formula & symmetry & system & functional & volume [Å³ per atom] & observed \\
\hline
GaSSbZn & No. 8 & - & r2SCAN+D3(BJ)-ATM & 24.1 & - \\
CaCl$_2$ & No. 166 & - & LDA & 25.2 & CaCl2 (Pnnm): volume 28.09 Å³/atom (diffraction) \\
KNbO$_3$ & No. 148 & - & optB88-vdW & 15.2 & KNbO3 (P4mm): volume 12.98 Å³/atom (diffraction) \\
Mg$_2$ScY$_3$ & No. 123 & +1.5% uniaxial strain along [100] & PET-OMAD-S (machine-learned potential) & 26.9 & - \\